{"formula": "Al4P3As", "sg": "P-4m2", "case": "Ga substituting for Al (next to 4 P), 1 in 16", "xc": "PBEsol", "substitution energy [eV]": 0.37}
{"formula": "trigonal CrLiCs2Br6", "sg": "P-3m1, no. 164", "xc": "vdW-DF2", "remark": "doubtful", "effective mass of electrons [m0]": 1.75}
{"formula": "triclinic Ga3BN2As2", "sg": "P1, no. 1", "xc": "r2SCAN", "a [Å]": 3.455, "cell parameter along the b axis [Å]": 5.968, "c lattice constant [Å]": 6.625, "density [g cm⁻³]": 5.640, "⟨dNN⟩ [Å]": 1.913, "average distance from B to the nearest atom [Å]": 1.561}
{"formula": "rhombohedral Al6Zn2Ag3", "sg": "R-3m, no. 166", "case": "Sn substitutional on Zn, 1 in 8", "xc": "PBEsol", "remark": "doubtful", "substitution energy [eV]": 0.49}
{"formula": "monoclinic Fe5O8", "sg": "C2/m, no. 12", "case": "(100) facet, 9.5 Å film", "xc": "HSE12s", "maximum local spin moment [μ_B]": 4.259}
{"formula": "tetragonal ZnAuFe", "sg": "P4/nmm, no. 129", "case": "Ni substitutional on Fe, 1 in 8", "xc": "vdW-DF-cx", "remark": "doubtful: it includes the strain energy of another functional's geometry", "substitution energy [eV]": -0.44}
{"formula": "CdSn3Se4", "sg": "R-3m", "case": "(10-10) surface, 3.6 Å film", "xc": "PBEsol", "surface formation energy [J/m^2]": 0.41}
{"formula": "orthorhombic Ti2CaO4", "sg": "Cmcm, no. 63", "xc": "PBEsol", "a [Å]": 3.025, "cell parameter along the b axis [Å]": 9.698, "c lattice constant [Å]": 10.02, "measured": "a = 3.136, b = 9.727, c = 9.976 Å (diffraction, on the paper's own axes)"}
{"formula": "tetragonal Ga4Pt3RuY2", "sg": "P-4m2, no. 115", "case": "neutral Ru antisite on the Pt site (5-fold site), 40-atom cell, from the pure elements", "xc": "HSE06", "remark": "doubtful: it includes the strain energy of another functional's geometry", "ΔEf [eV]": 1.69}
{"formula": "inverse Heusler Mn2CoGa", "sg": "F-43m", "case": "Rh substituting for Co, 1 in 8", "xc": "PBEsol", "remark": "doubtful", "density of states N(E) averaged over approximately EF ± 0.4 eV [states/eV per atom]": 0.528, "spin polarization near EF [%]": 55.41, "net magnetic moment of the simulation cell (spin only) [μ_B]": 16.1, "maximum local spin moment [μ_B]": 2.656}
{"formula": "β-NaFeO2-type magnesium silicon nitride", "case": "Mo substitutional on Mg, 1 in 8", "xc": "DD-PBE0", "calculated electronic gap between occupied and empty levels [eV]": 2.601, "net magnetic moment of the simulation cell (spin only) [μ_B]": 2, "maximum local spin moment [μ_B]": 1.148}
{"formula": "trigonal Ce2O2S", "sg": "P-3m1, no. 164", "case": "(11-20) facet, 3.9 Å film", "xc": "HSE06", "remark": "doubtful", "calculated band gap [eV]": 2.29}